MACE-MPA-0 (machine-learned potential) predicts that Hf4SnC2As [P-6m2] has a volume of 16.6 Å³/atom.
GAM gives Mo4IrRhCu2 [P4/mmm] (under biaxial strain of -3% in the (001) plane) a volume of 14.0 Å³/atom.
DFT (r2SCAN) gives Co2PdSiO4 [Fmm2] a volume of 11.7 Å³/atom.
r²SCAN+SOC gives Mg2PtPd3 [Cmmm] a volume of 15.4 Å³/atom.
DFT (PBEsol) gives HfFeSb [P6_3mc] a volume of 17.4 Å³/atom.
PET-MAD-S 1.6 (machine-learned potential) predicts that SnHgZn2S4 [I-42m] (under biaxial strain of -2% in the (001) plane) has a volume of 23.8 Å³/atom.
As measured, C13H6Cl2N3O2 (P21/c) has a volume of 12.42 Å³/atom (293 K, diffraction). r²SCAN+rVV10 gives C13H6Cl2N3O2 [P2_1/c] a volume of 11.7 Å³/atom.
HSE06+D3 predicts that NbOBrI2 [C2/m] (under 4 GPa pressure) has a volume of 25.6 Å³/atom.
PET-OMat-S (machine-learned potential) gives Be3Zn3S4Te2 [P3m1] (+0.75% biaxial strain in the (0001) plane) a volume of 20.3 Å³/atom.
DFT (r2SCAN) predicts that BaAgAl3 [I4mm] has a volume of 23.5 Å³/atom.
DFT (PBEsol) gives BaBiF6 [R-3m] (under 8 GPa pressure) a volume of 14.4 Å³/atom.
r²SCAN+D3(BJ) gives CF2OS [P2_1/c] (under biaxial strain of -0.75% in the (010) plane) a volume of 15.1 Å³/atom.
SOGGA11 predicts that PtZn8 [I4/mmm] has a volume of 15.4 Å³/atom.
MACE-MPA-0 (machine-learned potential) predicts that Au2CuIn [P4/mmm] has a volume of 17.5 Å³/atom.
DFT (PBEsol) gives MgV2O5 [Cmcm] (at 3 GPa) a volume of 12.2 Å³/atom.
hybrid DFT (HSE06) gives Ba2AgIn4Al3 [P-4m2] a volume of 26.7 Å³/atom.
DFT (PBEsol) predicts that RhCo5Ni4 [P3m1] has a volume of 10.8 Å³/atom.
r²SCAN+D3(BJ)-ATM gives h-ditungsten trinitride (+3.6% strain applied along the [0001] axis) a volume of 11.6 Å³/atom.
rev-vdW-DF2 gives Zr5Se8Te2 [P3m1] a volume of 26.1 Å³/atom.
MACE-MPA-0 (machine-learned potential) gives CuCo5 [Cmmm] (under biaxial strain of +2.25% in the (100) plane) a volume of 11.3 Å³/atom.
rev-vdW-DF2 gives HfZrSe3Te [Pm] a volume of 26.4 Å³/atom.
PET-OMAD-S (machine-learned potential) gives B2PSb [R3m] a volume of 14.6 Å³/atom.
DFT (PBEsol) gives CoNi [Pnma] a volume of 10.4 Å³/atom.
MACE-MPA-0 (machine-learned potential) predicts that PtCuPS2 [Cmc21] has a volume of 17.0 Å³/atom.
rev-vdW-DF2 gives HfW2O8 (hafnium tungstate) [P-3m1] (under biaxial strain of +1% in the (0001) plane) a volume of 16.0 Å³/atom.
When SeOF2 (Pca21) is measured, the volume is 16.44 Å³/atom (diffraction). r²SCAN+D3(BJ) predicts that SeOF2 (seleninyl fluoride) [Pca2_1] has a volume of 15.3 Å³/atom.
vdW-DF-cx gives K2ZnCl2Br2 [I4/mmm] a volume of 28.4 Å³/atom.
hybrid DFT (HSE06) gives NaAgI6 [P-1] a volume of 46.6 Å³/atom.
In experiments on unstrained NbS (P-6m2), the volume is 15.55 Å³/atom (diffraction). r²SCAN+D3(BJ) predicts that NbS (niobium monosulfide) [P-6m2] (-0.75% strain applied along the [1-100] axis) has a volume of 15.3 Å³/atom.
HSE12s predicts that TiIr2Ga [I4/mmm] (-1% strain applied along the [001] axis) has a volume of 14.1 Å³/atom.
DFT (LDA) gives RuPt2CoGe2 [P-6m2] a volume of 13.4 Å³/atom.
Experimentally, C42H28 (P-1) has a volume of 9.95 Å³/atom (123 K, diffraction). r²SCAN+rVV10 gives triclinic rubrene (C42H28) [P-1] a volume of 9.3 Å³/atom.